DFT results

compound  symmetry  case  expt.  method  remark  result
BiTeCl  P63mc  sheet, 2 layers  -  r2SCAN  doubtful  electron affinity (EA) 3.87 eV
CGeSi₂  Pmc2₁  point defect P_Ge, x_P = 25%  -  PBE  -  density of states N(E) averaged over approximately E_F ± 0.4 eV 0.178 states/eV per atom
MoO₆W  P4/mmm  -  -  PBEsol0  doubtful: it includes the strain energy of another functional's geometry  E_mix (ref. WO₃ and MoO₃, both Pm3̄m) 1.479 meV atom⁻¹
anosovite-type tantalum(V) nitride  -  -  volume 12.82 Å³/atom (diffraction)  MACE-MPA-0 (machine-learned potential)  -  V/N 12.9 Å3/atom
GeO₈Si₃  C2  point defect Sb_Si (site 2 of 2), 1 in every 6 substituted  -  PBE  -  net magnetic moment of the simulation cell (spin only) 1 μ_B; maximum local spin moment 0.334 μ_B
MoSe₈W₃  Pmm2  point defect Bi_Se (site 3 of 4), 1 in every 16 substituted  -  PBEsol  doubtful  net magnetic moment of the simulation cell (spin only) 0.000 μ_B; maximum local spin moment 0.000 μ_B
BaSrRh4Ge4  C2/m  neutral Ge vacancy (site 1 of 2), 30-atom cell  -  PBEsol  -  density of states N(E) averaged over approximately E_F ± 0.4 eV 0.375 states/eV per atom
(0 1 0)-oriented As₄Ba₃Zn₂ surface  C2/m  4.5 Å thick film  -  PBE  -  mean nearest-neighbor separation 2.689 Å; slab thickness d between the centres of the outermost atoms 2.783 Å; shortest nearest-neighbor distance 2.423 Å
NiSi₂Ti  -  thin (100)-oriented layer, thickness: approx. 8 Å, indexing: ordered cell, substitution: Hf for outermost Ti  -  PBEsol  -  E_vac − E_F 4.11 eV
ThTe3  P21/m  sheet, 2 layers  -  rVV10  -  electron affinity (EA) 5.17 eV
alpha-Hg2MoO4  C2/c  sheet, 2 layers  -  r2SCAN+rVV10  -  cleavage energy E_cl 0.69 J m⁻²
MgHgZnTe3  P3m1  -  -  PBE+D3(BJ)  -  CBM effective mass 0.06 m₀